DFT results

4H-SnSe2 [P63mc] (-3% biaxial strain in the (0001) plane) was studied in PBE+D3(BJ), where its volume equals 24.7 Å³/atom. Experiment gives unstrained SnSe2 (P-3m1) a volume of 25.74 Å³/atom (diffraction).
Within PBE+U, Mg2Co2OF6 [Fd-3m] is found to have a volume of 11.5 Å³/atom.
Within rev-vdW-DF2, ReMoTe4 [P-6m2] is found to have a volume of 25.5 Å³/atom.
Within SevenNet-0 (machine-learned potential), delta-titanium hydride [Fm-3m] is found to have a volume of 7.2 Å³/atom. Experiment gives TiH2 (Fm-3m) a volume of 7.25 Å³/atom (diffraction).
In2GaYN4 [Pm] (+2% uniaxial strain parallel to [001]) was studied in r2SCAN, where its volume equals 15.1 Å³/atom.
Within RPBE, ordered MnSb0.5As0.5 [P-6m2] is found to have a volume of 19.1 Å³/atom.
In2NAs [Pmn21] (+2.4% biaxial strain in the (001) plane) was studied in PW91, where its volume equals 22.4 Å³/atom.
Within r2SCAN, B2 IrAl [Pm-3m] (P = 2 GPa) is found to have a volume of 13.3 Å³/atom.
Within MEAM (force field), MnFeNi2 [Pmmm] (remark: not the ground state) is found to have a volume of 11.6 Å³/atom.
Fe8CN [Fm-3m] was studied in MACE-MPA-0 (machine-learned potential), where its volume equals 10.7 Å³/atom.
ordered Ta0.4Nb0.6As [R-3m] was studied in PBEsol, where its volume equals 17.7 Å³/atom.
2H-CuAlO2 [P63/mmc] (at 5 GPa) was studied in PBEsol, where its volume equals 9.7 Å³/atom. Experimentally, CuAlO2 (P63/mmc) at ambient pressure has a volume of 9.99 Å³/atom (diffraction).